Simulation summary

CsKWO4 (space group Cmcm); r²SCAN; calculated bandgap energy 4.9 eV
chalcopyrite MgN<sub>2</sub>Si; evGW0; calculated bandgap energy 5.7 eV; vs experiment: MgN2Si (wurtzite-type superstructure, orthorhombic, Pna21): band gap = 5.6 eV (powder, X-ray absorption and emission spectroscopy)
monoclinic In<sub>2</sub>S<sub>3</sub> (space group No. 6); HSE; calculated bandgap energy 2.0 eV; vs experiment: In2S3 (I41/amd): band gap = 2.12 eV (powder, optical characterisation)
thortveitite-type As<sub>2</sub>Cd<sub>2</sub>O<sub>7</sub>; HSE; calculated bandgap energy 3.7 eV
tetragonal BaO<sub>12</sub>Sr<sub>3</sub>Ti<sub>4</sub> (space group No. 123); HSE; calculated bandgap energy 3.3 eV; vs experiment: Ba0.25Sr0.75TiO3 (alloy, Pm-3m): band gap = 3.4 eV (film, UV-vis spectrophotometry)
cubic Ag<sub>3</sub>O<sub>4</sub>P (space group No. 218); HSE; calculated bandgap energy 1.8 eV
trigonal N<sub>3</sub>NbTi<sub>2</sub> (space group No. 164); r²SCAN; calculated bandgap energy 0.0 eV
TlNbOF4 (space group Pbcm); HSE; calculated bandgap energy 4.1 eV
orthorhombic ClNO<sub>2</sub>Th<sub>2</sub> (space group No. 59); r²SCAN+rVV10; calculated bandgap energy 3.0 eV
triclinic Cl<sub>11</sub>Ge<sub>4</sub>Li<sub>3</sub> (space group No. 2); HSE; calculated bandgap energy 3.5 eV
trigonal CuMg<sub>3</sub>Zn<sub>5</sub> (space group No. 164); r²SCAN; calculated bandgap energy 0.0 eV
orthorhombic Br<sub>3</sub>K (space group No. 61); r²SCAN+rVV10; calculated bandgap energy 2.4 eV